formula & space group & case & functional & remark & ionization energy [eV] & experiment \\
\hline
(01$\bar{1}$20)-oriented ordered Mg$_{0.2}$Cd$_{0.8}$S surface & R3m, No. 160 & outermost layer MgCd$_4$S$_5$, subsurface MgCd$_4$S$_5$, from the bulk band edges & HSE06 & - & 6.59 & - \\
(001)-oriented ordered Mg$_{0.4}$Cd$_{0.6}$Se surface & I$\bar{4}$m2, No. 119 & outermost layer a half layer of Cd, subsurface Se, Mg, Se, Cd, Se and Cd, from the bulk band edges & r²SCAN+rVV10 & - & 5.99 & - \\
(100)-oriented Sn$_2$S$_3$ surface & P2$_1$/m, No. 11 & outermost layer S, subsurface SnS, from the bulk band edges & r²SCAN+rVV10 & - & 5.28 & Sn2S3 (Pnma): ionisation energy 4.66 eV (single crystal, XPS valence band edge and secondary electron cutoff) \\
NaCaIrH6 & F-43m & (110) surface, ending in 2 H over NaCaIrH2, from the bulk band edges & HSE06 & - & 7.05 & - \\
(1$\bar{1}$0)-oriented C$_8$H$_8$NO$_9$Pr surface & P$\bar{1}$, No. 2 & outermost layer a half layer of H, subsurface C, H, HO, 2 H, CO, C and CHO$_3$, from the bulk band edges & HSE06 & 4f levels left out & 6.08 & - \\
LaZn2PN4 & I-42m & (100) surface, ending in 2 N over LaZn2P, from the bulk band edges & r2SCAN & - & 5.85 & - \\
InV2O6 & P-1 & (110) surface, ending in 2 O over 2 O and V2O, from the bulk band edges & r²SCAN+U & - & 5.93 & - \\
(10$\bar{1}$1)-oriented SrAs$_2$O$_6$ surface & P$\bar{3}$1m, No. 162 & outermost layer 2 O, subsurface As, from the bulk band edges & HSE06 & - & 8.80 & - \\